compound & space group & case & method & remark & result & lab value \\
\hline
Rh5Pb & R32 & - & HSE06 & - & density of states N(E) averaged over approximately E$_F$ ± 0.2 eV 1.088 states/eV per atom & - \\
cubic Au$_3$Ge & Pm$\bar{3}$m, No. 221 & - & PBEsol & - & density of states N(E) averaged over approximately E$_F$ ± 0.2 eV 0.299 states/eV per atom; shear modulus (VRH average) 7.85 GPa; Hill-averaged Young's modulus 23.11 GPa; stiffness matrix element C11 146.3 GPa; stiffness matrix element C12 131.0 GPa; stiffness matrix element C44 7.99 GPa & - \\
rhombohedral Cu$_3$In$_2$Te$_2$ & R$\bar{3}$m, No. 166 & - & LDA & - & density of states N(E) averaged over approximately E$_F$ ± 0.2 eV 0.228 states/eV per atom & - \\
rhombohedral Sb$_3$Se$_2$ & R$\bar{3}$m, No. 166 & -3.6% biaxial strain in the (0001) plane, other dimensions held & GAM & - & density of states N(E) averaged over approximately E$_F$ ± 0.2 eV 0.701 states/eV per atom; elastic strain energy 21.57 meV/atom; ⟨σ$_∥$⟩ (tension positive) -3.254 GPa & - \\
face-centered tetragonal indium metal & - & +2% uniaxial strain along [001], other dimensions held & PBEsol & - & density of states N(E) averaged over approximately E$_F$ ± 0.2 eV 0.431 states/eV per atom; mean Fermi velocity ⟨v$_F$⟩ 15.30 10⁵ m/s; direction-averaged Drude plasma frequency 10.34 eV; Drude ħω_p (ab-plane component) 10.26 eV; free-carrier plasma energy in the c direction 10.51 eV; direction-averaged ρλ 7.514 10⁻¹⁶ Ω m² & unstrained In (I4/mmm): plasma energy 10.9 eV (unrestricted Drude plus two-Lorentz fit) \\
fluorite-type nickel disilicide & - & - & OFR2 & - & density of states N(E) averaged over approximately E$_F$ ± 0.2 eV 0.289 states/eV per atom; mean Fermi velocity ⟨v$_F$⟩ 6.566 10⁵ m/s & - \\
rhombohedral Y$_2$MoAl$_3$ & R$\bar{3}$m, No. 166 & - & HSEsol+SOC & - & density of states N(E) averaged over approximately E$_F$ ± 0.2 eV 0.567 states/eV per atom & - \\
NbNi5 & Cmmm & - & PBEsol+SOC & - & density of states N(E) averaged over approximately E$_F$ ± 0.2 eV 0.833 states/eV per atom & - \\
Ti5AlC2 & P-6m2 & on the lattice of Zr5AlC2 & HSE12s & - & density of states N(E) averaged over approximately E$_F$ ± 0.2 eV 0.531 states/eV per atom & - \\
tetragonal Ti$_3$MoRh$_2$ & P4/mmm, No. 123 & - & LDA & - & density of states N(E) averaged over approximately E$_F$ ± 0.2 eV 0.712 states/eV per atom & - \\
Ge2Si2C & R3m & - & optB88-vdW & - & density of states N(E) averaged over approximately E$_F$ ± 0.2 eV 0.126 states/eV per atom & - \\
tetragonal WPtRh & I4mm, No. 107 & - & HSEsol & - & density of states N(E) averaged over approximately E$_F$ ± 0.2 eV 0.524 states/eV per atom; mean Fermi velocity ⟨v$_F$⟩ 6.754 10⁵ m/s & - \\
NbVSi & P4/nmm & - & SCAN & - & density of states N(E) averaged over approximately E$_F$ ± 0.2 eV 0.501 states/eV per atom & - \\
Re2SSeTe2 & #160 & - & PBEsol & - & density of states N(E) averaged over approximately E$_F$ ± 0.2 eV 0.925 states/eV per atom; near-E$_F$ spin polarization 29.48 %; maximum local spin moment 0.637 μB & - \\
cubic Sc$_4$NO$_3$ & Pm$\bar{3}$m, No. 221 & - & HSE12s+SOC & - & density of states N(E) averaged over approximately E$_F$ ± 0.2 eV 0.251 states/eV per atom & - \\
tetragonal Ta$_3$Ru & P4/mmm, No. 123 & - & HISS & - & density of states N(E) averaged over approximately E$_F$ ± 0.2 eV 0.282 states/eV per atom; mean Fermi velocity ⟨v$_F$⟩ 7.551 10⁵ m/s & - \\
NiAg3 & Pm-3m & - & LDA & doubtful & density of states N(E) averaged over approximately E$_F$ ± 0.2 eV 0.483 states/eV per atom; mean Fermi velocity ⟨v$_F$⟩ 5.232 10⁵ m/s & - \\
tetragonal ScInBiO$_2$ & I4mm, No. 107 & +1.2% biaxial strain in the (001) plane & revTPSS & - & density of states N(E) averaged over approximately E$_F$ ± 0.2 eV 0.216 states/eV per atom & - \\
Sc4SiSeS2 & P2/m & - & AM05 & - & density of states N(E) averaged over approximately E$_F$ ± 0.2 eV 0.404 states/eV per atom & - \\
SnTi2CGe2 & I-4m2 & on the lattice of SnSi2CGe2 & LDA & - & density of states N(E) averaged over approximately E$_F$ ± 0.2 eV 0.462 states/eV per atom & - \\
LiAgCu & Imm2 & - & HSE06 & - & density of states N(E) averaged over approximately E$_F$ ± 0.2 eV 0.238 states/eV per atom & - \\
tetragonal La$_2$Ru$_2$GeSi & P4mm, No. 99 & at 2 GPa & r2SCAN & - & density of states N(E) averaged over approximately E$_F$ ± 0.2 eV 0.733 states/eV per atom & - \\
1T-tantalum disulphide & P$\bar{3}$m1, No. 164 & - & r²SCAN+D3(BJ) & - & density of states N(E) averaged over approximately E$_F$ ± 0.2 eV 0.502 states/eV per atom; mean Fermi velocity ⟨v$_F$⟩ 5.355 10⁵ m/s & - \\
tetragonal Ag$_2$CuSiTe$_4$ & I$\bar{4}$2m, No. 121 & +2% uniaxial strain along [001] & r²SCAN+SOC & - & density of states N(E) averaged over approximately E$_F$ ± 0.2 eV 0.437 states/eV per atom; elastic strain energy 1.115 meV/atom; longitudinal stress in uniaxial tension (+) or compression (−) 0.664 GPa & - \\
Hf3NbRh2 & P4/mmm & - & r2SCAN & - & density of states N(E) averaged over approximately E$_F$ ± 0.2 eV 0.682 states/eV per atom; direction-averaged Drude plasma frequency 4.719 eV; Drude ħω_p (ab-plane component) 5.520 eV; free-carrier plasma energy in the c direction 2.418 eV; direction-averaged ρλ 11.25 10⁻¹⁶ Ω m²; ab-plane ρ × λ 8.222 10⁻¹⁶ Ω m² & - \\
orthorhombic Mg$_3$Zr & Cmmm, No. 65 & - & HSE06 & - & density of states N(E) averaged over approximately E$_F$ ± 0.2 eV 0.579 states/eV per atom; mean Fermi velocity ⟨v$_F$⟩ 5.130 10⁵ m/s & - \\
cubic VPt$_2$Al & Fm$\bar{3}$m, No. 225 & - & SCAN+rVV10 & - & density of states N(E) averaged over approximately E$_F$ ± 0.2 eV 0.594 states/eV per atom; mean Fermi velocity ⟨v$_F$⟩ 5.083 10⁵ m/s; near-E$_F$ spin polarization 22.74 %; maximum local spin moment 1.895 μB & - \\
CoAu2CuSn2 & Immm & -0.75% uniaxial strain along [100] & TASK & not the ground state; doubtful: the run may have ended in a false, metastable or unconverged electronic or spin state & density of states N(E) averaged over approximately E$_F$ ± 0.2 eV 0.564 states/eV per atom; near-E$_F$ spin polarization -54.56 %; maximum local spin moment 1.707 μB & - \\
trigonal PtPbAsO$_6$ & P312, No. 149 & - & SG4 & - & density of states N(E) averaged over approximately E$_F$ ± 0.2 eV 0.397 states/eV per atom; shear modulus (VRH average) 52.94 GPa; Hill-averaged Young's modulus 134.4 GPa; stiffness matrix element C11 252.1 GPa; stiffness matrix element C12 122.3 GPa; stiffness matrix element C13 54.86 GPa & - \\
tetragonal CaNiMnGe$_2$ & I$\bar{4}$m2, No. 119 & - & LAK & - & density of states N(E) averaged over approximately E$_F$ ± 0.2 eV 0.432 states/eV per atom; near-E$_F$ spin polarization 23.06 %; maximum local spin moment 3.663 μB & - \\
ZnLaCoAl2 & P4/mmm & - & HSE06 & - & density of states N(E) averaged over approximately E$_F$ ± 0.2 eV 0.249 states/eV per atom & - \\
hexagonal WN (tungsten mononitride) & P6$_3$mc, No. 186 & - & MS-PBEl & - & density of states N(E) averaged over approximately E$_F$ ± 0.2 eV 0.680 states/eV per atom; mean Fermi velocity ⟨v$_F$⟩ 4.019 10⁵ m/s & - \\